| Crystal | Space group | Case | Method | Remark | Result | observed |
|---|---|---|---|---|---|---|
| PtIrGeSi | Pm | +1.5% biaxial strain in the (010) plane | PBEsol | - | volume per atom 15.3 Å3/atom | - |
| Cu₂GaAlO₄ | P-3m1 | +1.6% biaxial strain in the (0001) plane, other dimensions held | PBE0 | - | calculated minimum direct band gap 4.129 eV | - |
| MoPt2-type VPt₂ | - | - | PBEsol | - | E_form -0.57 eV/atom | formation enthalpy = -111.6 kJ/mol, or -0.3856 eV/atom (direct synthesis calorimetry at 1473 K) |
| MgCu2GeSe4 | I-42m | - | PET-MAD-S 1.6 (machine-learned potential) | - | bulk modulus 59 GPa | - |
| HfPdRuGa | F-43m | - | SCAN | doubtful: it includes the strain energy of another functional's geometry | E_form -0.70 eV/atom | - |
| TiMnFePt | F-43m | +1.5% biaxial strain in the (001) plane | PBEsol | - | orbital magnetic moment μL of the most magnetic species 0.024 Bohr magnetons; elastic strain energy 2.850 meV per atom; mean in-plane stress (negative in compression) 2.635 GPa | - |
| AlBiSiS | P3m1 | - | r²SCAN+D3(BJ) | - | volume per atom 26.3 Å3/atom | - |
| K2Cu3Br5 | C2/m | - | r²SCAN | doubtful | orientationally averaged effective hole mass (harmonic average) 2.092 m0 | - |
| VCr₂ | P2₁/m | on the lattice of VMo2 | PBEsol | - | electronic density of states near the Fermi level (within about 0.2 eV) 0.893 states/eV per atom | - |
| NbCrN | P4/nmm | - | HSE06 | - | volume per atom 10.9 Å3/atom | volume = 11.36 Å³/atom (diffraction) |
| La₂Mo₂C₃ | C2/m | +3% biaxial strain in the (100) plane, other dimensions held | r²SCAN | doubtful: the average over energy may be far from the value at the Fermi level itself, and can even change the other way | electronic density of states near the Fermi level (within about 0.2 eV) 0.428 states/eV per atom | - |
| C49 zirconium disilicide | - | +2% biaxial strain in the (010) plane, other dimensions held | r²SCAN | - | average distance from each atom to its closest neighbor 2.614 Å; d_min(Si–first shell) 2.418 Å; largest Si–ligand distance in the first coordination shell 3.003 Å | - |
| Zr₄Si₄Te₂SeS | Ama2 | - | MACE-MPA-0 (machine-learned potential) | doubtful: it relaxed to a cell whose proportions differ from the given one's by over 8% | volume per atom 20.9 Å3/atom | - |
| Ti₂SiGeO₈ | Pmma | - | rigid-ion Morse (force field) | - | lowest zone-centre optic mode frequency (negative when imaginary) -78.26 cm-1 | - |
| Y3NiLiCuAl3 | P-62c | +2.4% biaxial strain in the (0001) plane | r²SCAN | - | lattice strain perpendicular to the (0001) planes -3.623 % | - |
| SO2Cl2 | Fdd2 | - | HSE06+D3(BJ) | - | calculated bandgap energy 5.90 eV | - |
| tungsten diarsenide | C2/m | -1.2% biaxial strain in the (100) plane | PET-MAD-S 1.6 (machine-learned potential) | - | elastic strain energy 4.103 meV per atom; mean in-plane stress (negative in compression) -3.125 GPa | - |
| Mn₃Fe₃Co₂Ni₂ | P4mm | -1.5% biaxial strain in the (001) plane | PBEsol | doubtful | lattice constant a 2.399 Å; lattice constant c 17.76 Å; density ρ 9.223 g cm⁻³; average distance from each atom to its closest neighbor 2.399 Å; d_min(Ni–first shell) 2.399 Å; largest Ni–ligand distance in the first coordination shell 2.499 Å | - |
| KHgN3O6 | R3 | - | MACE-MPA-0 (machine-learned potential) | - | volume per atom 16.2 Å3/atom | - |
| CsSrBi | P4/nmm | at 1 GPa | r²SCAN | - | median energy of optical transitions 3.596 eV | - |
| VTiNbS6 | R3 | - | r²SCAN+D3(BJ) | doubtful: it includes the strain energy of another functional's geometry | E_form -1.32 eV/atom | - |
| YPdHg | P-62m | - | r²SCAN | - | E_form -0.77 eV/atom | - |
| LuFeNSe | P4/mmm | - | r²SCAN | not the ground state | volume per atom 16.1 Å3/atom | - |
| C₈H₆Te₂ | P2₁/c | - | HSE06+D3(BJ) | - | calculated minimum direct band gap 2.632 eV; orientationally averaged effective hole mass (harmonic average) 1.005 m0; isotropic shear modulus μ (Hill approximation) 5.84 GPa; isotropic Young's modulus in the Voigt–Reuss–Hill (VRH) scheme 14.96 GPa; Poisson's ratio from the Hill-averaged bulk and shear moduli 0.280 | - |
| TiPt2CoGe2 | P-6m2 | at 6 GPa | HSE06 | doubtful | volume per atom 14.4 Å3/atom | - |
| CaIn₂ | R-3m | - | PBEsol | - | electronic density of states near the Fermi level (within about 0.2 eV) 0.439 states/eV per atom; mean Fermi velocity ⟨vF⟩ 7.328 10⁵ m/s | - |
| orthorhombic barium disilicide | - | -0.75% biaxial strain in the (010) plane | r²SCAN | - | calculated minimum direct band gap 1.105 eV | BaSi2 (Pnma): smallest direct gap = 1.39 eV (film, 500 nm, 295 K, direct absorption edge from photocurrent spectrum) |
| CuHf | Pm-3m | - | MACE-MPA-0 (machine-learned potential) | - | longitudinal sound velocity vl (polycrystalline) 3.908 km/s; polycrystalline transverse sound velocity 1.965 km/s; ΘD (elastic) 255.8 K | - |
| ZrCo₅ | Cmmm | - | MACE-MPA-0 (machine-learned potential) | - | volume per atom 12.5 Å3/atom | - |
| PbNi₂F₆ | P-31m | - | r²SCAN+SOC | - | magnetization M 0.44 Bohr magnetons per atom | - |
| C₁₀H₈As₃O₆V | C2 | - | rVV10 | - | electron band mass 1.29 m0 | - |
| α-tungsten hexachloride | - | at 4.5 GPa | r²SCAN+rVV10 | - | volume per atom 21.1 Å3/atom | WCl6 (R-3) at ambient pressure: volume = 25.50 Å³/atom (diffraction) |